Calculated properties

Ti4C2AsSe (P-6m2), neutral Ti interstitial, 32-atom cell, from the pure elements by GGA-PBEsol → formation energy 3.39 eV
PtSe2 (R-3m), sheet, 3 layers by r2SCAN+rVV10 → conduction band minimum below the vacuum level 4.70 eV
monoclinic Al3 As1 In3 N5 (No. 8) by GGA-PBEsol → cell volume per atom 14.5 Å^3/atom
Zn2GeSiAs4 (I-4) by r2SCAN meta-GGA → cell volume per atom 22.0 Å^3/atom
VCdI4, sheet by GGA-PBEsol → conduction band minimum below the vacuum level 4.34 eV
orthorhombic In2 Mg1 Sr8 (No. 71), Al_In, sublattice concentration 1/6 by HSE12s → density of states N(E) averaged over approximately EF ± 0.4 eV 0.718 states/eV per atom
orthorhombic titanium trisulphide (No. 63), 2D sheet, 2 layers thick by DFT-LDA → conduction band minimum below the vacuum level 5.22 eV
magnesium metasilicate perovskite, Co_Mg, sublattice concentration 1/8 by r2SCAN meta-GGA → total spin magnetic moment of the cell 3 Bohr magnetons, largest atomic spin magnetic moment 2.578 Bohr magnetons
orthorhombic Bi2 F2 O1 S1 (No. 26) by HISS+SOC → calculated Eg^dir 3.132 eV, reciprocal of the direction-averaged inverse hole effective mass 1.019 m₀
Ni3ZnO7 (R-3), N substituting for O (next to 3 Ni), 1 in 28 by r2SCAN+rVV10 → total spin magnetic moment of the cell 1 Bohr magnetons, largest atomic spin magnetic moment 0.545 Bohr magnetons
orthorhombic Ba1 Cu2 Hf1 Se4(010) slab (No. 23), thickness t = 11.5 Å by HSE06 hybrid DFT → surface energy σ 0.12 J m-2
rhombohedral N1 Sn1 Ti2(11-20) slab (No. 160), thickness t = 9.2 Å by GGA-PBEsol → density of states N(E) averaged over approximately EF ± 0.2 eV 0.641 states/eV per atom
PtCoO₂ delafossite, Li_Co, sublattice concentration 1/7 by r2SCAN meta-GGA → substitution energy E_sub -0.60 eV
pyrite-type platinum dinitride, Mo_Pt, sublattice concentration 1/16 by SOGGA11-X (remark: doubtful: the moment doesn't fit the electron count, so bands are partly filled on this k-mesh) → calculated largest gap near EF 2.196 eV, calculated HOMO-LUMO energy gap ΔEHL 0.000 eV, total spin magnetic moment of the cell 2.75 Bohr magnetons, largest atomic spin magnetic moment 2.399 Bohr magnetons
tetragonal Ag1 Ca2 In5 (No. 139), neutral V_Ca, cell size N_atoms = 32 by GGA-PBEsol → density of states N(E) averaged over approximately EF ± 0.4 eV 0.483 states/eV per atom
tetragonal Bi1 Pd4 Pt4 (No. 139) by GGA-PBEsol → cell volume per atom 15.7 Å^3/atom
Y3Sc2InN6 (P2/m), C substituting for N (next to 2 Sc and 4 Y), 1 in 12 by AM05 (remark: doubtful) → total spin magnetic moment of the cell 0.109 Bohr magnetons, largest atomic spin magnetic moment 0.040 Bohr magnetons
monoclinic As1 Hg1 Sb1 Sn3(010) slab (No. 11), thickness t = 6.1 Å by HSE06 hybrid DFT (remark: doubtful: it includes the strain energy of another functional's geometry) → surface energy σ 0.34 J m-2
tetragonal Ag1 Sc1 Se2 (No. 113) by HSE06 hybrid DFT → cell volume per atom 22.0 Å^3/atom
Ag5Cu4 (Fmm2), (010) surface, 17.6 Å film by GGA-PBEsol → calculated band-gap energy 0.00 eV
tetragonal Ni9 Sb2 Zn1 (No. 123), Ga_Zn, sublattice concentration 1/4 by r2SCAN meta-GGA → substitution energy E_sub -0.57 eV
rhombohedral La2 O6 Pd1 Zn1 (No. 148), Cd_Zn, sublattice concentration 1/4 by HSE06 hybrid DFT → calculated largest gap near EF 2.836 eV, calculated HOMO-LUMO energy gap ΔEHL 2.836 eV
tetragonal Be1 Ge1 Sb2(110) slab (No. 122), thickness t = 10.3 Å by r2SCAN meta-GGA → average nearest-neighbor distance 2.480 Å, z_max − z_min of the slab's atomic positions 8.832 Å, shortest interatomic contact 2.397 Å
hexagonal disodium diselenide(11-20) slab (No. 194), thickness t = 7.0 Å by HISS → calculated band-gap energy 2.00 eV
rhombohedral Be1 Cs4 P2 (No. 166) by PET-OMAD-S (machine-learned potential) → C44 5.16 GPa, Hill-averaged Poisson ratio 0.309, longitudinal wave velocity of the polycrystalline aggregate 2.598 km s⁻¹, isotropic aggregate VS 1.366 km s⁻¹, elastic Debye temperature θD 134.7 K
Pt2In3 (P-3m1), Zn substituting for In (11-fold site), 1 in 18 by r2SCAN meta-GGA → lattice constant a 4.549 Å, cell length c 5.557 Å, average nearest-neighbor distance at the 11-coordinate dopant site 2.964 Å, relative change in volume per atom -1.003 %
monoclinic As5 Ga2 In5 P2 (No. 8), Pb_In (site 1 of 5), sublattice concentration 1/20 by r2SCAN meta-GGA → calculated HOMO-LUMO energy gap ΔEHL 0.000 eV
AgCd2GaS4 (Pmn21), Cu substituting for Cd, 1 in 8 by r2SCAN+D4 → calculated largest gap near EF 1.363 eV, calculated HOMO-LUMO energy gap ΔEHL 0.000 eV; vs experiment: undoped AgCd2GaS4 (Pmn21): band gap 2.28 eV (single crystal, 297 K, optical absorption edge)
rhombohedral Ca1 F1 N1 Sr1(11-20) slab (No. 160), thickness t = 7.2 Å by HSE06 hybrid DFT → conduction band minimum below the vacuum level 1.49 eV
Hf1 Se3 Te3 Zr2, Sb_Te (site 3 of 3) in a sheet, sublattice concentration 1/9 by optB88-vdW (remark: doubtful) → vacuum work function 5.32 eV
trigonal Pd2 Te3(10-10) slab (No. 164), thickness t = 14.2 Å by GGA-PBEsol → density of states N(E) averaged over approximately EF ± 0.2 eV 0.425 states/eV per atom
tetragonal Cr1 Ta3 W4 (No. 123) by GGA-PBEsol (remark: without LO-TO splitting) → highest-frequency Γ mode without LO–TO splitting 311 cm^-1